First-principles data

Calculations on MoO4Sn (P2_13, No. 198) with PET-OMat-S (machine-learned potential) yield a V/N of 18 Å³ per atom.

With DFT (PBEsol), we obtain for BaCa2PAs (P4mm) a V/N of 35 Å³ per atom.

Calculations on C4Si2TaTi (P3m1, No. 156) with MACE-MPA-0 (machine-learned potential) yield a V/N of 12 Å³ per atom.

In the lab, unstrained Al4C4Si (P63mc) shows a volume of 11.20 Å³/atom (298 K, diffraction). Calculations on hexagonal Al4C4Si (+1% uniaxial strain along [1-100]) with HSE06 hybrid DFT yield a V/N of 11 Å³ per atom.

Calculations on CInNSi (P3m1, No. 156) with MS2 yield a V/N of 13 Å³ per atom.

In experiments on SnSe2 (P-3m1) at ambient pressure, the volume is 25.64 Å³/atom (diffraction). Calculations on SnSe2 (R-3m) (at 6 GPa) with vdW-DF3-opt1 yield a V/N of 23 Å³ per atom.

With SevenNet-0+D3(BJ) (machine-learned potential), we obtain for CdMg4O6Zn (P-3m1, No. 164) a V/N of 10 Å³ per atom.

Calculations on Cd2MgSe3 (Cc, No. 9) with r2SCAN meta-GGA yield a V/N of 28 Å³ per atom.

With MACE-MPA-0 (machine-learned potential), we obtain for InAlPAs (P3m1) a V/N of 25 Å³ per atom.

Calculations on IrNiPtZr (Pmmm, No. 47) with DFT-LDA yield a V/N of 14 Å³ per atom.

Calculations on rhombohedral indium monoselenide (-2.4% uniaxial strain along [11-20]) with r²SCAN+D3(BJ) yield a V/N of 29 Å³ per atom.

Calculations on TaMo4 (I4/m) (+3.6% biaxial strain in the (001) plane) with DFT-LDA yield a V/N of 16 Å³ per atom.

When unstrained MgAl2O4 (Fd-3m) is measured, the volume is 9.45 Å³/atom (diffraction). With DFT (PBEsol), we obtain for magnesium aluminum oxide spinel (Fd-3m, No. 227) (-1.2% uniaxial strain along [111]) a V/N of 9 Å³ per atom.

With r2SCAN meta-GGA, we obtain for PbSbTi2Zr2 (I4mm, No. 107) a V/N of 21 Å³ per atom.

In the lab, BiInO3 (Pnma) shows a volume of 13.99 Å³/atom (diffraction). Calculations on bismuth indate (BiInO3) (Pnma, No. 62) with HSE12 yield a V/N of 14 Å³ per atom.

Calculations on CaCu2SSe3Sn (Cm, No. 8) with r2SCAN meta-GGA yield a V/N of 25 Å³ per atom.

With DFT (PBEsol), we obtain for C2Ge2Pb5Sn (R3m, No. 160) a V/N of 25 Å³ per atom.

With HISS, we obtain for MoNa2O2S2 (C2/c, No. 15) (remark: doubtful: it relaxed to a cell whose proportions differ from the given one's by over 8%) a V/N of 21 Å³ per atom.

Calculations on Cu8Ru (I4/mmm, No. 139) with MACE-MPA-0 (machine-learned potential) yield a V/N of 12 Å³ per atom.

Calculations on ordered Mg0.6Cd0.4Se (R-3m, No. 166) with SOGGA yield a V/N of 21 Å³ per atom.

With r2SCAN meta-GGA, we obtain for BeCdGe2Sb4 (I-4, No. 82) a V/N of 28 Å³ per atom.

With MS0, we obtain for CuAg2SbTe4 (Cmmm) a V/N of 24 Å³ per atom.

With DFT-LDA, we obtain for ordered InP0.25As0.75 (Amm2, No. 38) a V/N of 27 Å³ per atom.

With DFT (PBEsol), we obtain for GeNi2PY (I4mm, No. 107) a V/N of 15 Å³ per atom.